First-principles data

ordered Hf0.5Zr0.5N (P-3m1, No. 164), uniaxial strain ε = +0.75% along [11-20] by PBEsol -> density of electronic states g(E) within roughly 0.2 eV on either side of the Fermi level 0.275 states/eV per atom
ordered W0.2Mo0.8C (Amm2, No. 38), +0.8% (001) biaxial strain by MACE-MPA-0 (machine-learned potential) -> strain energy per atom 3.039 meV atom⁻¹, mean in-plane stress σ∥ (positive = tensile) 5.870 GPa
Zr2CN (R-3m, No. 166), -1% (0001) biaxial strain by PBEsol -> out-of-plane strain ε⊥ for the (0001) orientation 0.637 %
ordered ReS0.5Se1.5 (P-6m2, No. 187) by PBE -> density of electronic states g(E) within roughly 0.4 eV on either side of the Fermi level 0.695 states/eV per atom
2H-tungsten ditelluride by rev-vdW-DF2 -> crystallographic density Dx 9.541 g/cc, mean distance to the closest neighbouring atom 2.737 Å, length of lattice vector a 3.536 Å, lattice parameter c 14.11 Å, ⟨d⟩ from the Te site to its 3 NNs 2.737 Å [experiment: WTe2 (orthorhombic, Pmn21): density = 9.43 g/cm³ (298 K)]
W2MoReS8 (P-6m2, No. 187) by optB88-vdW -> density of electronic states g(E) within roughly 0.4 eV on either side of the Fermi level 0.309 states/eV per atom
HfV3N4 (P4/mmm) by SevenNet-l3i5 (machine-learned potential) -> B0 377 GPa
Cu2NiTi3S8 (R-3m), -1.6% biaxial strain in the (0001) plane by PBE -> length of lattice vector a 6.880 Å, lattice parameter c 17.74 Å, crystallographic density Dx 4.014 g/cc, mean distance to the closest neighbouring atom 2.296 Å, shortest Ti–neighbor distance in the first coordination shell 2.428 Å, d_max from Ti to its first coordination shell 2.434 Å
antifluorite Na2Se (Fm-3m), +2% biaxial strain in the (110) plane by LDA -> electron effective mass 0.21 m₀
Ga2AlAs3 (P3m1), on the lattice of Ga2AlP3 by LDA -> calculated electronic band gap 1.04 eV
SiGe (Pmma), -0.5% biaxial strain in the (001) plane by PBE (remark: without LO-TO splitting) -> maximum zone-center phonon frequency (no LO-TO splitting) 471 cm-1 [experiment: Si0.5Ge0.5 (diamond-type random alloy, Fd-3m): highest zone-centre phonon = 490 cm⁻¹ (film, 300 K, Raman scattering)]
C11b tungsten disilicide, -3.6% (001) biaxial strain by PET-MAD-S 1.6 (machine-learned potential) -> lowest zone-center optical phonon frequency (negative if imaginary) 324.8 cm-1
FeZnSSe (Cm), on the lattice of MnZnSSe by PBE -> total magnetic moment per atom 0.00 Bohr magnetons per atom
Ga6AlAs6Sb (Cm, No. 8), +1.6% (001) biaxial strain by PET-OMat-S (machine-learned potential) -> strain energy per atom 4.370 meV atom⁻¹, mean in-plane stress σ∥ (positive = tensile) 1.724 GPa
ordered Mg0.5Zn0.5O (R-3m, No. 166) by r2SCAN -> lowest zone-center optical phonon frequency (negative if imaginary) 112.5 cm-1, mean clamped-ion dielectric constant 3.760, orientationally averaged refractive index in the long-wavelength limit 1.939, linear birefringence (e-ray index minus o-ray index) -0.030
CuInAl4S8 (R3m, No. 160), biaxially strained by -1.5% in the (11-20) plane, cell otherwise fixed by SevenNet-0 (machine-learned potential) -> strain energy per atom 5.268 meV atom⁻¹, mean in-plane stress σ∥ (positive = tensile) -3.095 GPa
ordered Mg0.5Hg0.5Se0.5Te0.5 (R3m, No. 160), uniaxial strain ε = -1.5% along [1-100] by HSE06@PBE -> calculated Eg (direct) 0.952 eV
Hf2CoNi3Si4 (C222), +1.5% biaxial strain in the (001) plane by PBE -> length of lattice vector a 5.373 Å, b-axis length 9.840 Å, lattice parameter c 5.232 Å, crystallographic density Dx 8.455 g/cc, mean distance to the closest neighbouring atom 2.389 Å, shortest Ni–neighbor distance in the first coordination shell 2.275 Å
NbCrGe (P-62m, No. 189), uniaxial strain ε = +1.5% along [0001] by PBEsol -> atomic volume 14.4 Å³/atom
rutile tin dioxide, -0.75% (110) biaxial strain by r2SCAN -> calculated electronic band gap 1.89 eV [experiment: unstrained SnO2 (rutile, P42/mnm): band gap = 3.5 eV]
Ba4As2O (I4/mmm), on the lattice of Ba4Sb2O by PET-OMat-S+D3(BJ) (machine-learned potential) -> C44 15.50 GPa
GaS (gallium(II) sulfide), atomically thin sheet, uniaxially strained in-plane by +0.5%, normal to a shortest lattice vector by HSE06@PBE -> calculated Eg (direct) 3.281 eV
Sc2RuBiO6 (R3, No. 146) by PBE -> total magnetic moment per atom 0.10 Bohr magnetons per atom
wurtzite gallium antimonide (P6_3mc, No. 186) by PET-OMAD-S (machine-learned potential) -> C44 22.66 GPa, VRH Poisson's ratio 0.266, empirically estimated Vickers hardness 3.985 GPa, longitudinal acoustic velocity (polycrystalline average) 3.854 km s⁻¹, transverse acoustic velocity vT in polycrystalline form 2.175 km s⁻¹, θD from elastic constants 235.8 K [experiment: GaSb (F-43m): Knoop hardness = 448 kgf/mm² (single crystal), longitudinal speed of sound = 4.3 km/s, transverse speed of sound = 2.52 km/s; GaSb (sphalerite, F-43m): Debye temperature = 265.5 K (from elastic constants, from elastic moduli, at 0 K); GaSb (zincblende, F-43m): Poisson's ratio = 0.31]